Calculated properties

Sn2GeSi (P-4m2), +3% uniaxial strain parallel to [001]; GFN1-xTB (tight binding); volume 28 Å³ per atom
VMoN2 (Pmm2); PET-OMat-S (machine-learned potential); volume 9 Å³ per atom
SrPd5 (P6/mmm); PET-OMAD-S (machine-learned potential); volume 18 Å³ per atom [lab value: volume 18.37 Å³/atom (diffraction)]
cadmium diarsenide (I4_122), at p = 1.5 GPa; r²SCAN+D4; volume 24 Å³ per atom
AlB2-type yttrium diboride, at p = 12 GPa; DFT-PBE; volume 11 Å³ per atom [lab value: YB2 (P6/mmm) at ambient pressure: volume 12.12 Å³/atom (diffraction)]
In2NP (P-4m2); DFT-PBEsol; volume 20 Å³ per atom
indium monotelluride (Fm-3m); DFT (LDA); volume 28 Å³ per atom [lab value: volume 29.22 Å³/atom (diffraction)]
rocksalt barium selenide, at p = 2 GPa; PET-OMat-S (machine-learned potential); volume 36 Å³ per atom [lab value: BaSe (Fm-3m) at ambient pressure: volume 35.94 Å³/atom (diffraction)]
Ca2SeS (P4/mmm); PET-OMAD-S (machine-learned potential); volume 24 Å³ per atom
VFeSb (F-43m), at p = 8 GPa; PET-MAD-S 1.6 (machine-learned potential); volume 15 Å³ per atom
InAl2Sb2As (I-4m2); PET-OMat-S (machine-learned potential); volume 30 Å³ per atom
CoPtCuAl3 (P4mm); DFT-PBEsol; volume 13 Å³ per atom
TiNbAl2 (I-4m2); SevenNet-0 (machine-learned potential); volume 17 Å³ per atom
NaAgCl2 (P4/mmm); PBE+D3(BJ); volume 22 Å³ per atom
SrAu2Si2 (I4/mmm); DFT (LDA); volume 19 Å³ per atom [lab value: volume 19.36 Å³/atom (diffraction)]
MgAl2O4 spinel (Fd-3m); DFT-PBE; volume 10 Å³ per atom [lab value: volume 9.45 Å³/atom (diffraction)]
Sc3GaN4 (I4/mmm); DFT-PBEsol; volume 11 Å³ per atom
ZrTaC2 (P4/mmm); DFT (LDA); volume 12 Å³ per atom
rhombohedral YOF (R-3m); DFT-PBE; volume 13 Å³ per atom [lab value: volume 13.10 Å³/atom (diffraction)]
φ-AgIn2 (I4/mcm), at p = 4 GPa; DFT (r2SCAN); volume 21 Å³ per atom [lab value: AgIn2 (I4/mcm) at ambient pressure: volume 22.17 Å³/atom (diffraction)]
GaBPSb (P3m1), at p = 6 GPa; PET-OMAD-S (machine-learned potential); volume 18 Å³ per atom
chalcopyrite copper gallium diselenide; PBEsol+D3; volume 21 Å³ per atom [lab value: volume 21.76 Å³/atom (293 K, diffraction)]
Sn3PbO8 (Immm); DFT-PBEsol; volume 13 Å³ per atom
CaZn2As2 (P-3m1); DFT (LDA); volume 20 Å³ per atom [lab value: volume 21.03 Å³/atom (diffraction)]
D022 TiAl3 (I4/mmm); PET-OMAD-S (machine-learned potential); volume 16 Å³ per atom
fluorite-type barium fluoride; r²SCAN+rVV10; volume 19 Å³ per atom [lab value: volume 19.86 Å³/atom (diffraction)]
La3LuS4 (Pm-3m); PET-OMat-S (machine-learned potential); volume 24 Å³ per atom
macedonite (PTO), -1% equibiaxial strain in (001); LAK; volume 14 Å³ per atom [lab value: unstrained PbTiO3 (P4mm): volume 12.66 Å³/atom (90 K, diffraction)]
Ca3GeP (Pm-3m); DFT-PBEsol; volume 30 Å³ per atom
diamond (carbon), at p = 5 GPa; DFT-PBEsol; volume 6 Å³ per atom [lab value: C (Fd-3m) at ambient pressure: volume 5.67 Å³/atom (diffraction)]
cesium potassium antimonide (Fm-3m); MS2; volume 40 Å³ per atom
TaVC2 (P-6m2); PET-OMat-S (machine-learned potential); volume 12 Å³ per atom